crystal; space group; case; functional; remark; result; measured
orthorhombic Ca3ZnO4; Amm2, #38; -; hybrid DFT (HSE06); -; "optical absorption threshold at 10 per micron 4.957 eV; R at 589 nm 7.242 %; real refractive index (589 nm) 1.736; extinction coefficient κ (λ = 589 nm) 0.000; real refractive index (193 nm) 1.949; extinction coefficient κ (λ = 193 nm) 0.235"; -
monoclinic ordered Ba0.5Ca0.5Al2O4; Pm, #6; -; HSE12; -; "optical absorption threshold at 10 per micron 7.382 eV; R at 589 nm 7.051 %; real refractive index (589 nm) 1.723; extinction coefficient κ (λ = 589 nm) 0.000; real refractive index (193 nm) 1.940; extinction coefficient κ (λ = 193 nm) 0.000"; -
trigonal Pb2Cd3SnS6; P3m1, #156; -; M11; -; "optical absorption threshold at 10 per micron 5.441 eV; R at 589 nm 20.56 %; real refractive index (589 nm) 2.659; extinction coefficient κ (λ = 589 nm) 0.000; real refractive index (193 nm) 3.948; extinction coefficient κ (λ = 193 nm) 1.425"; -
monoclinic ordered BeSiP0.5As1.5; C2, #5; -; DFT (PBEsol); -; "optical absorption threshold at 10 per micron 2.684 eV; R at 589 nm 35.72 %; real refractive index (589 nm) 3.970; extinction coefficient κ (λ = 589 nm) 0.053; real refractive index (193 nm) 1.407; extinction coefficient κ (λ = 193 nm) 2.844"; -
rhombohedral CuNbO3; R-3, #148; -; DFT (r2SCAN); -; "optical absorption threshold at 10 per micron 1.411 eV; R at 589 nm 42.93 %; real refractive index (589 nm) 3.439; extinction coefficient κ (λ = 589 nm) 2.097; real refractive index (193 nm) 1.970; extinction coefficient κ (λ = 193 nm) 1.393"; -
Ti4Co3IrAs4; P-43m; -; TASK; -; "optical absorption threshold at 10 per micron 2.275 eV; R at 589 nm 46.94 %; real refractive index (589 nm) 5.347; extinction coefficient κ (λ = 589 nm) 0.159; real refractive index (193 nm) 1.983; extinction coefficient κ (λ = 193 nm) 2.068"; -
orthorhombic AgZn2GaO4; Aem2, #39; -; DFT (r2SCAN); -; "optical absorption threshold at 10 per micron 2.809 eV; R at 589 nm 13.18 %; real refractive index (589 nm) 2.074; extinction coefficient κ (λ = 589 nm) 0.325; real refractive index (193 nm) 2.034; extinction coefficient κ (λ = 193 nm) 0.564"; -
orthorhombic ordered Mg0.25Cd0.75Se0.5Te0.5; Cmm2, #35; -; DFT (r2SCAN); -; "optical absorption threshold at 10 per micron 2.804 eV; real refractive index (589 nm) 2.625; extinction coefficient κ (λ = 193 nm) 1.796"; -
BiAsO4; I41/amd; on the lattice of BiTaO4; DFT (PBEsol); -; "optical absorption threshold at 10 per micron 3.074 eV; R at 589 nm 18.71 %; real refractive index (589 nm) 2.524; extinction coefficient κ (λ = 589 nm) 0.000; real refractive index (193 nm) 2.022; extinction coefficient κ (λ = 193 nm) 1.140"; unstrained BiAsO4 (β, I41/a): refractive index 2.2 (at 589 nm, only one index listed)
quartz (silicon(IV) oxide); P3221, #154; shear strain of +1.2% between the [11-20] and [0001] directions; DFT (r2SCAN); -; "optical absorption threshold at 10 per micron 8.416 eV; R at 589 nm 4.536 %; real refractive index (589 nm) 1.541; extinction coefficient κ (λ = 589 nm) 0.000; real refractive index (193 nm) 1.669; extinction coefficient κ (λ = 193 nm) 0.000"; unstrained SiO2 (quartz, P3121): refractive index 1.544 (at 589 nm, birefringent)
Pb2AlTaO6; Fm-3m; -; mBJ; -; "optical absorption threshold at 10 per micron 4.682 eV; R at 589 nm 15.88 %; real refractive index (589 nm) 2.325; extinction coefficient κ (λ = 589 nm) 0.000; real refractive index (193 nm) 2.604; extinction coefficient κ (λ = 193 nm) 1.912"; -
trigonal CsAlSe2O8; P-3m1, #164; under 8 GPa pressure; DFT (r2SCAN); -; "optical absorption threshold at 10 per micron 5.645 eV; R at 589 nm 7.301 %; real refractive index (589 nm) 1.740; extinction coefficient κ (λ = 589 nm) 0.000; real refractive index (193 nm) 2.024; extinction coefficient κ (λ = 193 nm) 0.343"; -
monoclinic ZnBe2S3; Cc, #9; -; SCAN; -; "optical absorption threshold at 10 per micron 4.980 eV; R at 589 nm 17.06 %; real refractive index (589 nm) 2.407; extinction coefficient κ (λ = 589 nm) 0.000; real refractive index (193 nm) 3.749; extinction coefficient κ (λ = 193 nm) 1.446"; -
tetragonal Yb4Sb2O; I4/mmm, #139; constrained to the Yb4As2O lattice; r2SCAN+D4; -; "optical absorption threshold at 10 per micron 1.875 eV; R at 589 nm 32.64 %; real refractive index (589 nm) 3.479; extinction coefficient κ (λ = 589 nm) 0.774; real refractive index (193 nm) 1.814; extinction coefficient κ (λ = 193 nm) 1.804"; -
hexagonal ordered CsZnAs0.5P0.5; P-6m2, #187; -; DFT (PBEsol); -; "optical absorption threshold at 10 per micron 1.480 eV; R at 589 nm 33.51 %; real refractive index (589 nm) 3.407; extinction coefficient κ (λ = 589 nm) 1.037; real refractive index (193 nm) 1.383; extinction coefficient κ (λ = 193 nm) 1.669"; -
cubic Fr2KScCl6; Fm-3m, #225; -; DFT (r2SCAN); -; "optical absorption threshold at 10 per micron 4.846 eV; R at 589 nm 7.553 %; real refractive index (589 nm) 1.758; extinction coefficient κ (λ = 589 nm) 0.000; real refractive index (193 nm) 2.132; extinction coefficient κ (λ = 193 nm) 0.649"; -
orthorhombic Rb2MgIBr3; Immm, #71; under 1.5 GPa pressure; hybrid DFT (HSE06); -; "optical absorption threshold at 10 per micron 5.946 eV; R at 589 nm 7.618 %; real refractive index (589 nm) 1.762; extinction coefficient κ (λ = 589 nm) 0.000; real refractive index (193 nm) 2.326; extinction coefficient κ (λ = 193 nm) 0.267"; -
monoclinic PbS3; P21/m, #11; under 1.5 GPa pressure; QSGW; doubtful; "optical absorption threshold at 10 per micron 1.461 eV; R at 589 nm 42.04 %; real refractive index (589 nm) 3.909; extinction coefficient κ (λ = 589 nm) 1.697; real refractive index (193 nm) 1.734; extinction coefficient κ (λ = 193 nm) 1.775"; -
tetragonal CuAlSnSe4; I-4, #82; -; hybrid DFT (HSE06); -; "optical absorption threshold at 10 per micron 2.542 eV; R at 589 nm 24.07 %; real refractive index (589 nm) 2.918; extinction coefficient κ (λ = 589 nm) 0.143; real refractive index (193 nm) 2.339; extinction coefficient κ (λ = 193 nm) 1.569"; -
NaHO; P4/nmm; -; LC-ωPBE; -; "optical absorption threshold at 10 per micron 11.04 eV; R at 589 nm 2.148 %; real refractive index (589 nm) 1.343; extinction coefficient κ (λ = 589 nm) 0.000; real refractive index (193 nm) 1.383; extinction coefficient κ (λ = 193 nm) 0.000"; NaHO (orthorhombic, Cmcm): refractive index 1.457 (at 589 nm, least principal value)
tetragonal bismuthyl bromide; -; (001) plane strained biaxially by -3%; MN15; -; "optical absorption threshold at 10 per micron 6.083 eV; R at 589 nm 15.02 %; real refractive index (589 nm) 2.266; extinction coefficient κ (λ = 589 nm) 0.000; real refractive index (193 nm) 3.661; extinction coefficient κ (λ = 193 nm) 0.799"; BiOBr (layered BiOBr, P4/nmm): refractive index 2.2 (nanostructure, at 1550 nm, in the basal plane, spectral ellipsometry)
monoclinic CaPbP2O8; C2/c, #15; constrained to the CaGeP2O8 lattice; DFT (PBEsol); -; "optical absorption threshold at 10 per micron 3.135 eV; R at 589 nm 12.42 %; real refractive index (589 nm) 2.088; extinction coefficient κ (λ = 589 nm) 0.000; real refractive index (193 nm) 1.856; extinction coefficient κ (λ = 193 nm) 0.247"; -
trigonal HfPtS3Te; P3m1, #156; -; MN15-L; -; "optical absorption threshold at 10 per micron 1.500 eV; R at 589 nm 37.11 %; real refractive index (589 nm) 3.486; extinction coefficient κ (λ = 589 nm) 1.431; real refractive index (193 nm) 2.381; extinction coefficient κ (λ = 193 nm) 1.744"; -
orthorhombic ordered Ba0.5Ca0.5Mg2As2; Cmmm, #65; -; hybrid DFT (HSE06); -; "optical absorption threshold at 10 per micron 2.363 eV; R at 589 nm 33.98 %; real refractive index (589 nm) 3.789; extinction coefficient κ (λ = 589 nm) 0.145; real refractive index (193 nm) 1.296; extinction coefficient κ (λ = 193 nm) 2.262"; -